First-principles data

At the rev-vdW-DF2 level, Mo4S5SeTe2 [Cm, monoclinic] (-0.75% biaxial strain in the (100) plane) shows a volume of 20.0 Å³ per atom.

Measurements on KF (Fm-3m) at ambient pressure find a volume of 19.11 Å³/atom (diffraction). According to PET-MAD-S 1.6 (machine-learned potential), KF [Fm-3m, cubic] (at 4 GPa) has a volume of 17.2 Å³ per atom.

According to SevenNet-0 (machine-learned potential), Cd2AsBr [P3m1, trigonal] has a volume of 33.4 Å³ per atom.

At the PET-OMat-S (machine-learned potential) level, In2GaAl3P6 [P3m1, trigonal] shows a volume of 22.6 Å³ per atom.

At the PBE+U level, KFe11O17 [R3m, rhombohedral] shows a volume of 13.0 Å³ per atom.

At the PBE+U level, Gd3Ag4Pb4 [C2/m, monoclinic] shows a volume of 25.5 Å³ per atom.

According to WC, AgCu4NiSn2 [R3m] has a volume of 14.4 Å³ per atom.

At the GFN1-xTB (tight binding) level, GeSi2N4 [Pm] (-1.5% uniaxial strain along [100]) shows a volume of 11.7 Å³ per atom.

Experiment gives FeNi (P4/mmm) a volume of 11.49 Å³/atom (diffraction). According to PET-OMat-S (machine-learned potential), FeNi [R-3m, rhombohedral] has a volume of 11.2 Å³ per atom.

At the r²SCAN level, stannite-type Cu2HgSiTe4 (-0.75% uniaxial strain along [110]) shows a volume of 27.9 Å³ per atom.

At the AM05 level, Cs2AgCuO2 [C2/m, monoclinic] shows a volume of 28.3 Å³ per atom.

At the r²SCAN level, W2PdNi [Pmmm, orthorhombic] shows a volume of 14.2 Å³ per atom.

At the GGA-PBE level, Ho2Mn3Pd3 [P6_3/mmc, hexagonal] shows a volume of 17.4 Å³ per atom.

At the GGA-PBEsol level, ScAlN2 [R-3m, rhombohedral] (-1% biaxial strain in the (10-10) plane) shows a volume of 9.6 Å³ per atom.

According to GFN1-xTB (tight binding), GeSiC [Imm2] (+2% biaxial strain in the (001) plane) has a volume of 15.7 Å³ per atom.

According to PBE+D3(BJ), WHfS3Te [P3m1] (at 2 GPa) has a volume of 20.0 Å³ per atom.

At the AM05 level, Sr2ZrTaO6 [P4/mmm, tetragonal] shows a volume of 13.6 Å³ per atom.

As measured, PbS (Fm-3m) has a volume of 26.06 Å³/atom (250 K, diffraction). At the DFT-LDA level, galena (PbS) shows a volume of 25.1 Å³ per atom.

When FeTe (P63/mmc) is measured, the volume is 17.67 Å³/atom (diffraction). At the GGA-PBEsol level, FeTe [Fm-3m, cubic] (remark: not the ground state) shows a volume of 18.9 Å³ per atom.

According to MACE-MPA-0 (machine-learned potential), WTi3Si2Ge2 [Pm] (remark: doubtful: it relaxed to a cell whose proportions differ from the given one's by over 8%) has a volume of 15.6 Å³ per atom.

At the SevenNet-0 (machine-learned potential) level, Ge6Si5C [P3m1] (-2.4% biaxial strain in the (11-20) plane) shows a volume of 19.8 Å³ per atom.

According to MACE-MPA-0 (machine-learned potential), Hf3NbN4 [P4/mmm, tetragonal] has a volume of 11.5 Å³ per atom.

At the MACE-MPA-0 (machine-learned potential) level, BeReN2 [P63/mmc] shows a volume of 8.3 Å³ per atom.

According to GGA-PBE, InGaPSb [P3m1, trigonal] (+1.6% biaxial strain in the (0001) plane) has a volume of 29.0 Å³ per atom.

In the lab, GaN (P63mc) shows a volume of 11.52 Å³/atom (diffraction). At the LAK level, GaN [R-3m] shows a volume of 12.5 Å³ per atom.

When TaN (P63/mmc) is measured, the volume is 9.89 Å³/atom (diffraction). At the SevenNet-l3i5 (machine-learned potential) level, TaN [P63/mmc] shows a volume of 10.8 Å³ per atom.

At the MACE-MPA-0 (machine-learned potential) level, Mg2SnGeO6 [R3, rhombohedral] shows a volume of 10.9 Å³ per atom.

At the r²SCAN level, In2GaS3 [Immm] shows a volume of 21.3 Å³ per atom.

According to SCAN, NbMo [Cmmm, orthorhombic] (-3% biaxial strain in the (001) plane) has a volume of 16.1 Å³ per atom.

According to PBE+D3(BJ), ZrTe2 [P-3m1, trigonal] has a volume of 28.4 Å³ per atom.

According to GGA-PBEsol, TaNbO4 [P2_1/c, monoclinic] (+3.6% biaxial strain in the (100) plane) has a volume of 12.1 Å³ per atom.

Experimentally, unstrained BiOF (P4/nmm) has a volume of 14.66 Å³/atom (diffraction). According to SevenNet-l3i5 (machine-learned potential), BiOF [R-3m, rhombohedral] (-3.6% biaxial strain in the (0001) plane) has a volume of 15.5 Å³ per atom.